AuCu3-type HoGa3: theory against experiment

### Volume
| source | value | notes |
|---|---|---|
| DFT (r2SCAN) | 18.74 Å³/atom | calculated |
| hybrid DFT (HSE06) | 18.96 Å³/atom | calculated |
| experiment | 18.87 Å³/atom | diffraction |
| experiment | 18.99 Å³/atom | diffraction |